First-principles data

- Hf3Ge2 [P4/mbm]: GGA-PBEsol volume 18.3 Å³/atom
- L12 CrPd3 [Pm-3m], +1.6% biaxial strain in the (001) plane: HSE (remark: doubtful) volume 15.0 Å³/atom
- Rh2GeAs [Pmc21]: GGA-PBEsol volume 15.1 Å³/atom
- PuCoC2 [Amm2], +0.75% biaxial strain in the (001) plane: CHGNet 0.3.0 (machine-learned potential) volume 12.3 Å³/atom
- Cu3P [Pm-3m]: revTPSS volume 20.3 Å³/atom; vs measured: Cu3P (P63cm): volume 12.48 Å³/atom (diffraction)
- Ge4SeSTe2 [I-4]: GGA-PBEsol volume 24.7 Å³/atom
- orthorhombic MnAl6: MACE-MPA-0 (machine-learned potential) volume 15.0 Å³/atom
- Ag2CuAl [P4/mmm]: HSE (remark: doubtful: it relaxed to a cell whose proportions differ from the given one's by over 8%) volume 15.5 Å³/atom
- scheelite-type KTcO4 [I41/a], -1.6% biaxial strain in the (001) plane: GGA-PBEsol volume 16.5 Å³/atom; vs measured: unstrained KTcO4 (I41/a): volume 16.99 Å³/atom (diffraction)
- chalcopyrite AgGaS2: PET-MAD-S 1.6+D3(BJ) (machine-learned potential) volume 21.2 Å³/atom; vs measured: volume 21.30 Å³/atom (diffraction)
- Ca3FeNb2O9 [P-3m1]: SevenNet-0 (machine-learned potential) volume 13.3 Å³/atom
- K2TeCl4I2 [I4/m]: sX-LDA volume 31.3 Å³/atom
- 4H hexagonal Ag, -3% [0001] uniaxial strain: MACE-MPA-0 (machine-learned potential) volume 17.8 Å³/atom; vs measured: unstrained Ag (P63/mmc): volume 18.04 Å³/atom (diffraction)
- CuSi [Immm]: MACE-MPA-0 (machine-learned potential) volume 14.2 Å³/atom
- Y3Au4As4 [Immm]: r²SCAN volume 21.6 Å³/atom
- Ga7AlP4As4 [R3m]: GGA-PBEsol volume 21.4 Å³/atom